DFT results

HSEsol predicts that K3Zr2Cl9 [P63/m] has a formation enthalpy of -2.1 eV atom⁻¹.

r2SCAN meta-GGA gives cubic Ni6SnZn [Fm-3m, cubic] a maximum local magnetic moment of 0.37 μB, a saturation magnetic polarisation Js of 0.23 T and an unsigned degree of spin polarisation at EF of 62 %.

r2SCANh predicts that LiLu5Ti2O12 [P-1] has a mean atomic volume of 11 Å³/atom.

r2SCAN+U gives tetragonal Co2O6Te [P42/mnm, tetragonal] a formation enthalpy of -1.2 eV atom⁻¹.

r2SCAN meta-GGA gives tetragonal As3CeLa2 [I4/mmm, tetragonal] a formation enthalpy of -1.8 eV atom⁻¹.

r2SCAN+U gives BeFeAlO4 [Imma] a maximum local magnetic moment of 3.97 μB, a saturation magnetic polarisation Js of 0.00 T and a magnetic energy difference ΔE = E_other − EFM (lowest-energy other order) of -15 meV per magnetic atom.

r2SCAN+U+rVV10 gives cubic Cs2I6MnV [Fm-3m, cubic] a theoretical density of 4.90 g/cm³ and a signed distance to the hull of all other phases (positive above) of 61 meV per atom.

r2SCAN meta-GGA gives triclinic Pb2RbSe6Tl [P1, triclinic] a formation enthalpy of -0.4 eV atom⁻¹.

r2SCAN+rVV10 predicts that hexagonal CsRbTe [P-62m, hexagonal] has a theoretical density of 4.01 g/cm³, a signed distance to the hull of all other phases (positive above) of 5 meV per atom and a cohesive energy of 2.61 eV atom⁻¹.

PBEsol+DMFT at 600 K with a fixed double counting, paramagnetic predicts that monoclinic Mn3P4 [C2/m, monoclinic] (double counting: fixed, kelvin: 600) has a DMFT gap in the paramagnetic phase of 0.0 eV, a largest long-lived local moment along one axis in paramagnetic DMFT of 1.6 μB and a largest equal-time local moment ⟨m_z²⟩^(1/2) from dynamical mean-field theory (DMFT) of 2.35 μB.

DFT (PBE) gives orthorhombic O3PbSe [Pnma, orthorhombic] a mean atomic volume of 17 Å³/atom. In experiments on O3PbSe (P21/m), the volume is 15.93 Å³/atom (diffraction).

r2SCAN+rVV10 gives orthorhombic HgO [Pbcm, orthorhombic] a magnetic moment per atom of 0.0 Bohr magnetons per atom.